First-principles data

| Compound | Symmetry | Case | Functional | Result | experimental value |
|---|---|---|---|---|---|
| S4 V1 W1 | P6̄m2, no. 187 | iodine substituting for sulfur (next to 3 W), 1 in 16 | PBE+D3(BJ) | unit-cell parameter a 3.158 Å; c 11.95 Å; average distance from the dopant site to its 3 nearest neighbors 2.741 Å; change in average atomic volume 1.624 % | - |
| SiGe | I-4m2 | under -0.8% of biaxial strain in the (001) plane | PBEsol | unit-cell parameter a 3.891 Å; c 16.80 Å | - |
| Ca2 Li1 Mg1 | Fm3̄m, no. 225 | copper substituting for lithium, 1 in 8 | PBE | unit-cell parameter a 7.903 Å; average distance from the dopant site to its 8 nearest neighbors 3.269 Å; change in average atomic volume -1.884 % | - |
| Mo1 Nb2 W2 | Cm, no. 8 | zirconium substituting for niobium (8-fold site), 16.7% Zr | r2SCAN | unit-cell parameter a 10.22 Å; unit cell dimension b 3.210 Å; c 7.217 Å; average distance from the dopant site to its 8 nearest neighbors 2.839 Å; change in average atomic volume 1.291 % | - |
| Al2 As3 Ga1 | Immm, no. 71 | silicon substituting for aluminum, 10% Si | PBEsol | unit-cell parameter a 3.705 Å; unit cell dimension b 5.274 Å; c 11.28 Å; average distance from the dopant site to its 6 nearest neighbors 2.575 Å; change in average atomic volume -0.346 % | - |
| tungsten disulphide (WS₂) | - | free-standing 2D crystal | PBEsol | unit-cell parameter a 3.146 Å; mean nearest-neighbour distance 2.399 Å; vertical height h between the lowest and highest atoms 3.135 Å; avg. distance from W to its 6 NNs 2.399 Å | - |
| ordered Mg₀.₅Cd₀.₅S₀.₅Se₀.₅ | P3m1, no. 156 | antimony substituting for magnesium, 1 in 9 | PBEsol | unit-cell parameter a 4.182 Å; c 6.844 Å; average distance from the dopant site to its 4 nearest neighbors 2.781 Å; change in average atomic volume 1.934 % | - |
| In4GaSb5 | Imm2 | - | PBEsol | unit-cell parameter a 4.566 Å; unit cell dimension b 22.77 Å; c 6.421 Å; crystal density 5.659 g/cm^3; mean nearest-neighbour distance 2.755 Å; avg. distance from Sb to its 4 NNs 2.790 Å | - |
| Fe1 H2 O5 S1 | C2/c, no. 15 | - | LDA | unit-cell parameter a 6.662 Å; unit cell dimension b 7.755 Å; c 7.332 Å | a = 7.04, b = 7.576, c = 7.745 Å (single crystal, 113 K, single-crystal XRD, on the paper's own axes) |
| Nb1 O5 Ta1 | Pm, no. 6 | - | LDA | unit-cell parameter a 3.817 Å; unit cell dimension b 3.835 Å; c 6.745 Å | - |
| Co1 Fe8 Ni7 | P2/m, no. 10 | copper substituting for nickel (site 4 of 5), 14.3% Cu | PBEsol | unit-cell parameter a 4.314 Å; unit cell dimension b 4.950 Å; c 8.215 Å; average distance from the dopant site to its 12 nearest neighbors 2.488 Å; change in average atomic volume 0.607 % | - |
| MgCdSi2As4 | I-4 | Sn substituting for As, 1 in 20 | r2SCAN | unit-cell parameter a 5.942 Å; c 10.86 Å; average distance from the dopant site to its 4 nearest neighbors 2.668 Å; change in average atomic volume 1.415 % | - |
| ordered SrZr₀.₅Hf₀.₅O₃ | I4/m, no. 87 | - | PBEsol | unit-cell parameter a 5.715 Å; c 8.281 Å; crystal density 6.642 g/cm^3; mean nearest-neighbour distance 2.170 Å; avg. distance from Sr to its 8 NNs 2.721 Å | - |
| ordered In₀.₆Ga₀.₄As | Cm, no. 8 | - | r2SCAN | unit-cell parameter a 7.270 Å; unit cell dimension b 4.197 Å; c 17.35 Å | - |
| Ag9 Au1 In1 Sn1 | P4mm, no. 99 | - | r2SCAN | unit-cell parameter a 4.250 Å; c 12.08 Å | - |
| chromium silicon telluride (CrSiTe₃) | R3̄, no. 148 | silver substituting for chromium, 1 in 6 | rev-vdW-DF2 | unit-cell parameter a 6.834 Å; c 20.38 Å; average distance from the dopant site to its 6 nearest neighbors 2.905 Å; change in average atomic volume 0.450 % | - |
| C3 Ge5 Si2 | R3m, no. 160 | - | PBE | unit-cell parameter a 3.469 Å; c 44.66 Å; crystal density 4.872 g/cm^3; mean nearest-neighbour distance 2.068 Å; closest atom–atom distance 1.891 Å | - |
| beryllium bromide (BeBr₂) | P3₁21, no. 152 | boron substituting for beryllium, 1 in 9 | PBE | unit-cell parameter a 6.219 Å; c 7.120 Å; average distance from the dopant site to its 4 nearest neighbors 2.308 Å; change in average atomic volume 1.512 % | - |
| Ag1 Co1 Sn2 | Pmn2₁, no. 31 | - | PBE | unit-cell parameter a 3.337 Å; unit cell dimension b 6.880 Å; c 6.993 Å; crystal density 8.363 g/cm^3; mean nearest-neighbour distance 2.652 Å; closest atom–atom distance 2.576 Å | - |
| post-perovskite calcium iridate | - | nitrogen substituting for oxygen (5-fold site), 1 in 18 | r2SCAN | unit-cell parameter a 3.166 Å; unit cell dimension b 9.817 Å; c 7.294 Å; average distance from the dopant site to its 2 nearest neighbors 1.907 Å; change in average atomic volume 0.199 % | - |
| B1 Ba3 O3 P1 | P6₃/mmc, no. 194 | - | r2SCAN | unit-cell parameter a 5.515 Å; c 13.62 Å | a = 5.502, c = 13.506 Å (diffraction) |
| C1 Nb1 Ta1 | P3m1, no. 156 | phosphorus substituting for carbon, 1 in 9 | PBEsol | unit-cell parameter a 3.138 Å; c 4.953 Å; average distance from the dopant site to its 6 nearest neighbors 2.327 Å; change in average atomic volume 2.837 % | - |
| Bi1 Sb1 Se2 Te1 | R3m, no. 160 | - | r2SCAN+D3(BJ) | unit-cell parameter a 4.174 Å; c 29.61 Å | a = 4.16, c = 29.41 Å (powder XRD of crushed crystals) |
| Ir1 Pt4 | I4/m, no. 87 | - | PBE | unit-cell parameter a 6.243 Å; c 3.945 Å | - |
| 24R-silicon carbide | - | aluminum substituting for silicon (site 6 of 8), 4.17% Al | PBEsol | unit-cell parameter a 3.086 Å; c 60.55 Å; average distance from the dopant site to its 4 nearest neighbors 1.986 Å; change in average atomic volume 0.695 % | - |
| Na2Mn2AsSb | P4mm | Pb substituting for As, 1 in 4 | PBEsol | unit-cell parameter a 4.176 Å; c 7.379 Å; average distance from the dopant site to its 4 nearest neighbors 2.745 Å; change in average atomic volume 2.636 % | - |
| HfSSe | P3m1 | - | PBE+D3(BJ) | unit-cell parameter a 3.660 Å; c 5.912 Å; crystal density 7.009 g/cm^3; mean nearest-neighbour distance 2.583 Å; mean interlayer spacing ⟨d⟩ 5.912 Å | - |
| C2 Hf1 Si1 | R3m, no. 160 | - | PBE | unit-cell parameter a 3.318 Å; c 16.82 Å; crystal density 7.160 g/cm^3; mean nearest-neighbour distance 1.978 Å; closest atom–atom distance 1.897 Å | - |
| Hf3 In1 N4 | Pm3̄m, no. 221 | - | PBE | unit-cell parameter a 4.609 Å | - |
| As1 Ga6 N3 P2 | P31m, no. 157 | zinc substituting for gallium (next to 3 N), 5.56% Zn | LDA | unit-cell parameter a 6.016 Å; c 5.887 Å; average distance from the dopant site to its 3 nearest neighbors 2.163 Å; change in average atomic volume -0.636 % | - |
| Al3 Ga2 In1 P6 | Cm, no. 8 | - | PBEsol | unit-cell parameter a 14.51 Å; unit cell dimension b 3.899 Å; c 9.294 Å | - |
| Hf2NiCu | Amm2 | - | PBEsol | unit-cell parameter a 4.067 Å; unit cell dimension b 3.218 Å; c 9.813 Å; crystal density 12.39 g/cm^3; mean nearest-neighbour distance 2.611 Å; closest atom–atom distance 2.549 Å | - |